formula & symmetry & system & measured & method & remark & result \\
\hline
ZrGa2-type Al$_2$Ti & - & (010) surface, film 12.1 angstroms in thickness & - & DFT-PBEsol & - & surface energy 1.74 J/m² \\
B2 NiMn & Pm-3m & (110) surface, 8.1 Å film & - & DFT-PBEsol & - & mean distance to the nearest neighbour 2.430 Å; distance between the film's outermost nuclei 6.212 Å; shortest distance between two atoms 2.372 Å \\
GaInP$_2$ & P3m1 & (11$\bar{2}$0) surface, film 4.0 angstroms in thickness & - & DFT-PBEsol & - & surface energy 0.55 J/m² \\
Zn3STe2 & I-4m2 & (100) surface, 4.2 Å film & - & DFT (LDA) & - & ionization potential 5.26 eV \\
CsO$_6$Os$_2$ & I4$_1$/amd & strontium replacing cesium, 1-in-4 replacement & - & DFT-PBE & - & lattice constant a 7.226 Å; lattice constant c 10.21 Å; mean distance from the doped site to its 6 nearest neighbours 2.937 Å; change in volume per atom -1.837 % \\
Ga$_2$InN$_3$ & Imm2 & (010) surface, film 10.0 angstroms in thickness & - & DFT-PBE & - & surface energy 1.57 J/m² \\
Ca$_2$InN & Cmcm & (001) surface, film 12.5 angstroms in thickness & - & DFT (r2SCAN) & - & work function 3.27 eV \\
beta1-NiZn & - & (110) surface, film 9.6 angstroms in thickness & - & DFT-PBE & doubtful & density of states within about 0.2 eV of the Fermi level 0.403 states/eV per atom \\
NiRu & P4/mmm & (101) surface, film 4.2 angstroms in thickness & - & DFT-PBE & - & work function 5.14 eV \\
Ge$_6$S$_3$Se$_2$Te & P3m1 & neutral tellurium-on-selenium antisite defect (site 1 of 2), 36-atom host supercell, chemical potentials taken from the elemental phases & - & SevenNet-0 (machine-learned potential) & doubtful: it relaxed to a cell whose proportions differ from the given one's by over 8% & defect formation energy 0.32 eV \\
CuPt-ordered As$_2$GaIn & R3m & (11$\bar{2}$0) surface, film 8.4 angstroms in thickness & - & MACE-MPA-0 (machine-learned potential) & - & surface energy 0.45 J/m² \\
silver copper sulfide (AgCuS) & Pnma & chlorine replacing sulfur, 1-in-8 replacement & undoped AgCuS (room-temperature orthorhombic (beta), Cmc21): band gap 0.9 eV (optical diffuse reflectance) & DFT (r2SCAN) & - & calculated gap between filled and empty levels 0.000 eV; calculated widest gap near the Fermi level 0.213 eV \\
simple cubic germanium & - & neutral boron at an interstitial site, 32 atoms per supercell & - & DFT (r2SCAN) & - & density of states within about 0.4 eV of the Fermi level 0.415 states/eV per atom \\
HfN$_2$Zr & I4$_1$/amd & (101) surface, film 8.1 angstroms in thickness & - & DFT-PBE & - & work function 2.54 eV \\
C$_3$Si & R3m & (11$\bar{2}$0) surface, film 5.7 angstroms in thickness & - & PW91 & - & ionization potential 5.00 eV \\
F$_6$KRbZn$_2$ & Fm$\bar{3}$m & - & - & PBE+D2 & doubtful: it includes the strain energy of another functional's geometry & energy of mixing from KZnF3 and RbZnF3 in the Pm-3m structure 3.087 meV/atom \\